r2SCAN+U gives Ba$_2$CoMnO$_6$ (C2/m) a maximum local magnetic moment of 2.55 μ_B, a volume magnetization μ$_{0M}$ of 0.00 T and an energy change from FM to the most stable non-FM ordering of -19 meV per magnetic atom. r2SCAN+rVV10 predicts that PbGd$_2$I$_2$ (P-3m1) has a maximum local magnetic moment of 7.10 μ_B, a volume magnetization μ$_{0M}$ of 0.00 T and an energy change from FM to the most stable non-FM ordering of -19 meV per magnetic atom. r2SCAN gives Pr$_5$Fe$_2$B$_6$ (R-3m) (remark: 4f moments left out) a maximum local magnetic moment of 1.82 μ_B, a volume magnetization μ$_{0M}$ of 0.00 T, an abs((N_↑ − N_↓)/(N_↑ + N_↓)) at E$_F$ of 0.0 % and an energy change from FM to the most stable non-FM ordering of -42 meV per magnetic atom. r2SCAN gives Co2VAl (Fm-3m) a maximum local magnetic moment of 1.12 μ_B, a volume magnetization μ$_{0M}$ of 0.50 T, an abs((N_↑ − N_↓)/(N_↑ + N_↓)) at E$_F$ of 100 % and an energy change from FM to the most stable non-FM ordering of 106 meV per magnetic atom. Measurements on Co2VAl (Fm-3m) find an ordered moment of 0.92 μB (for Co) and a saturation moment per atom of 0.412 μB (L2_1/B2, partial B2 disorder). r2SCAN+U gives Pb2MnO6 (P312) a maximum local magnetic moment of 2.63 μ_B, a volume magnetization μ$_{0M}$ of 0.00 T and an energy change from FM to the most stable non-FM ordering of -6 meV per magnetic atom. r2SCAN gives V$_5$Ge$_3$ (I4/mcm) a maximum local magnetic moment of 1.05 μ_B, a volume magnetization μ$_{0M}$ of 0.00 T, an abs((N_↑ − N_↓)/(N_↑ + N_↓)) at E$_F$ of 0.0 % and an energy change from FM to the most stable non-FM ordering of -20 meV per magnetic atom. r2SCAN predicts that UCu$_4$Al$_8$ (I4/mmm) has a maximum local magnetic moment of 2.47 μ_B, a volume magnetization μ$_{0M}$ of 0.00 T, an abs((N_↑ − N_↓)/(N_↑ + N_↓)) at E$_F$ of 0.0 % and an energy change from FM to the most stable non-FM ordering of -24 meV per magnetic atom. r2SCAN gives Co$_2$Ga$_3$ (P-3m1) (remark: the magnetic order is undecided) a maximum local magnetic moment of 0.71 μ_B, a volume magnetization μ$_{0M}$ of 0.23 T, an abs((N_↑ − N_↓)/(N_↑ + N_↓)) at E$_F$ of 43 % and an energy change from FM to the most stable non-FM ordering of 1 meV per magnetic atom. r2SCAN predicts that V$_5$Sb$_4$ (I4/m) has a maximum local magnetic moment of 1.86 μ_B, a volume magnetization μ$_{0M}$ of 0.36 T and an abs((N_↑ − N_↓)/(N_↑ + N_↓)) at E$_F$ of 17 %. r2SCAN+rVV10 gives Sc$_3$AlH (Pm-3m) a maximum local magnetic moment of 0.35 μ_B, a volume magnetization μ$_{0M}$ of 0.33 T, an abs((N_↑ − N_↓)/(N_↑ + N_↓)) at E$_F$ of 32 % and an energy change from FM to the most stable non-FM ordering of 39.4 meV per magnetic atom. r2SCAN gives La3Mg4Ge4 (Immm) a maximum local magnetic moment of 0.06 μ_B, a volume magnetization μ$_{0M}$ of 0.03 T and an abs((N_↑ − N_↓)/(N_↑ + N_↓)) at E$_F$ of 30 %. r2SCAN gives NiRhIr$_2$ (I-4m2) (remark: the magnetic order is undecided) a maximum local magnetic moment of 0.71 μ_B, a volume magnetization μ$_{0M}$ of 0.26 T, an abs((N_↑ − N_↓)/(N_↑ + N_↓)) at E$_F$ of 12 % and an energy change from FM to the most stable non-FM ordering of 1 meV per magnetic atom.